Computed values

When Ca₃Al₂O₆ (space group I4/mmm) is calculated with hybrid DFT (HSE06), the computed least direct gap is 4.40 eV.
We ran r2SCAN+rVV10 on a (010)-oriented surface of Hg₂CdTe₂S (space group Cmc2₁) and found that its surface energy is 0.30 J/m2.
When TiS (space group P-6m2) is calculated with DFT (r2SCAN), the spin polarisation of the current, negative for the minority spin is 0.00 %, the lowest plasma frequency of any direction is 1.27 eV, the highest plasma frequency of any direction is 1.41 eV, the resistivity times mean free path is 86.1 10⁻¹⁶ Ω m², the resistivity times mean free path, along the best axis is 81.0 10⁻¹⁶ Ω m² and the resistivity times mean free path, along the worst axis is 88.9 10⁻¹⁶ Ω m².
When Tm₂Te₅ (space group Cmcm) is calculated with r2SCAN+rVV10, the volume is 28.9 Å³/atom.
We ran optB86b-vdW on MoPd₄ (space group R-3m) and found that its volume is 15.0 Å³/atom.
We ran DFT (r2SCAN) on the (101) surface of MnCu (space group P4/mmm) and found that its surface energy is 1.60 J/m2.
When AlTi4N3 (space group P63/mmc) is calculated with r2SCAN+rVV10, the formation energy is -1.70 eV/atom.
When Y₂NiZn (space group P2₁/m) is calculated with r2SCAN+rVV10, the volume is 21.4 Å³/atom.
We ran r2SCAN+U on Fe₂GeO₅ (space group P-1) and found that its shear modulus is 75 GPa and its Young's modulus is 191 GPa.
We ran Eliashberg theory (on r2SCAN's linear response, with PBEsol's spin-orbit correction) on Pb4Sb3 (space group R-3m) and found that its product of λ and the phonons' mean square energy in r2SCAN, with any correction for spin-orbit coupling is 43 meV² and its logarithmic mean energy of the phonons that couple in r2SCAN, with any correction for spin-orbit coupling is 6.2 meV.
When AlN is calculated with DFT (r2SCAN), the lattice thermal conductivity along a at 300 K by the Boltzmann equation in r2SCAN is 349.59 W/(m K), the lattice thermal conductivity along b at 300 K by the Boltzmann equation in r2SCAN is 349.59 W/(m K), the lattice thermal conductivity along c at 300 K by the Boltzmann equation in r2SCAN is 311.78 W/(m K), the free path beyond which half of the heat is carried at 300 K by the Boltzmann equation in r2SCAN is 273.2 nm, the mean lattice thermal conductivity with one isotope of each element at 300 K by the Boltzmann equation in r2SCAN is 337.31 W/(m K) and the share of the heat-carrying phonons' scattering that is by four-phonon collisions at 300 K by the Boltzmann equation in r2SCAN is 2.1 %. In the lab, it shows a thermal conductivity of 285 W/(m K) (295 K) and a thermal conductivity of 180 W/(m K) (substrate ceramic).
When YCo₂Si₂ (space group I4/mmm) is calculated with DFT (r2SCAN), the formation energy is -0.76 eV/atom.
We ran r2SCAN+rVV10 on a (101)-oriented surface of SbAsSe₃ (space group Pnma) and found that its surface energy is 0.30 J/m2.
We ran DFT (r2SCAN) on BaSr₂Au₂ (space group R-3) and found that its shear modulus is 10 GPa and its Young's modulus is 27 GPa.
We ran DFT (r2SCAN) on CaAl₂P₂ (space group P6₃/mmc) and found that its volume is 21.3 Å³/atom.
When Ba₃Sr₄O₇ (space group Immm) is calculated with hybrid DFT (HSE06), the computed least direct gap is 3.86 eV, the computed band gap with spin-orbit coupling is 3.76 eV, the density is 5.49 g/cm³ and the energy above competing phases is 34 meV/atom.